HSE06 predicts that Mg2Pb3S3Se2 [R3m] has a calculated smallest direct gap of 1.389 eV.
TM gives orthorhombic HfTi₂SiO₈ [No. 44] a calculated smallest direct gap of 1.862 eV.
PBEsol gives the (0 1 0) surface of monoclinic Cd₂P₃I [No. 15] (9.3 Å film) a calculated smallest direct gap of 0.163 eV. In experiments on bulk Cd2P3I (Cc), the band gap is 1.83 eV.
HSE06 predicts that the (112̄0) surface of rhombohedral In₃GaAsSb₃ [No. 160] (6.7 Å film) has a calculated smallest direct gap of 1.055 eV.
r2SCAN+D4 gives monoclinic Bi₂Sb₂S₃Te₃ [No. 10] a calculated smallest direct gap of 0.239 eV.
HSE12s gives a sheet of ZrSnSe4 [Cmc21] (2 layers) a calculated smallest direct gap of 1.300 eV.
HSEsol+SOC predicts that a 2D form of monoclinic BiSb₂GaSe₆ [No. 8] (1 layer) has a calculated smallest direct gap of 1.163 eV.
HSE12s predicts that the (001) surface of Ra2PdO3 [Immm] (13.5 Å film) has a calculated smallest direct gap of 2.485 eV.
HSE06 gives a 2D form of monoclinic SnBiSbTe₄ [No. 10] (1 layer) a calculated smallest direct gap of 1.079 eV.
HSE06 gives the (110) surface of Na3LiWO5 [P-1] (8.7 Å film) a calculated smallest direct gap of 5.044 eV.
HSE06 gives tetragonal ordered MgSe₀.₈Te₀.₂ [No. 119] a calculated smallest direct gap of 2.950 eV.
HSE06@PBE predicts that the (001) surface of Al2Ge2O7 [C2/c] (13.7 Å film) has a calculated smallest direct gap of 5.386 eV.
HISS+SOC predicts that the (1 0 0) surface of orthorhombic KBa₂BiO₅ [No. 71] (8.6 Å film) has a calculated smallest direct gap of 3.606 eV.
HSE06 predicts that the (100) surface of MgZnSe2 [Pmn21] (10.2 Å film) has a calculated smallest direct gap of 3.240 eV.
r2SCAN predicts that the (112̄0) surface of trigonal MgAs₂O₆ [No. 162] (7.2 Å film) has a calculated smallest direct gap of 2.494 eV.
LDA gives the (0 0 1) surface of triclinic Ba₂PN₃ [No. 2] (6.3 Å film) (remark: doubtful) a calculated smallest direct gap of 1.527 eV.
PBEsol predicts that the (1 0 0) surface of monoclinic BaAg₂SiS₂Te₂ [No. 5] (17.8 Å film) (remark: doubtful: the cells may differ in a second way, such as a distortion that only some of them made, so their differences needn't come from the stated change) has a calculated smallest direct gap of 0.931 eV.
HSE06 predicts that the (100) surface of In2PAs [Pca21] (10.9 Å film) has a calculated smallest direct gap of 1.085 eV.
r2SCAN+D4 gives the (112̄0) surface of rhombohedral Mg₂Cd₃S₃Se₂ [No. 160] (8.3 Å film) a calculated smallest direct gap of 2.329 eV.
rev-vdW-DF2 gives the (001) surface of PbTe2 [Pnnm] (4.7 Å film) a calculated smallest direct gap of 0.910 eV.
HSE06 predicts that the (11-20) surface of ScPbIO6 [P312] (10.7 Å film) has a calculated smallest direct gap of 3.499 eV.
HISS+SOC gives the (112̄0) surface of rhombohedral MgHfAs₂ [No. 166] (11.4 Å film) a calculated smallest direct gap of 0.562 eV.
HSE06 gives the (1 0 0) surface of tetragonal In₂GaAs₂Sb [No. 119] (8.6 Å film) a calculated smallest direct gap of 1.116 eV.
PBEsol gives monoclinic RbTlO [No. 12] a calculated smallest direct gap of 1.636 eV.
HSE06 predicts that the (110) surface of LiCaCoH6 [F-43m] (4.7 Å film) has a calculated smallest direct gap of 4.858 eV.
HSE06 predicts that the (1 0 0) surface of orthorhombic ordered CdSe₀.₄Te₀.₆ [No. 44] (9.0 Å film) has a calculated smallest direct gap of 2.175 eV.
HSEsol predicts that the (112̄0) surface of rhombohedral SrIn₂P₂ [No. 166] (4.1 Å film) has a calculated smallest direct gap of 1.652 eV.
PBEsol+SOC gives TaRuFeAl [F-43m] (remark: doubtful: the gap is so narrow that the bands may be crossed or inverted) a calculated smallest direct gap of 0.211 eV.
HSE06 predicts that the (0 1 0) surface of orthorhombic RbAgH₂Br₄ [No. 23] (8.1 Å film) has a calculated smallest direct gap of 4.630 eV.
HISS gives a 2D form of 4H-AgI (2 layers) a calculated smallest direct gap of 3.291 eV and a hole mass (harmonic mean over directions) of 0.521 m_e. In the lab, bulk AgI (wurtzite, P63mc) shows a band gap of 2.8 eV (300 K).
HSE06 predicts that the (1 0 0) surface of tetragonal Sn₃Ge₂Si [No. 119] (8.6 Å film, hydrogen-capped) has a calculated smallest direct gap of 1.502 eV.
N12 predicts that the (100) surface of Mg2HgZnSe4 [I-42m] (11.9 Å film) has a calculated smallest direct gap of 1.540 eV.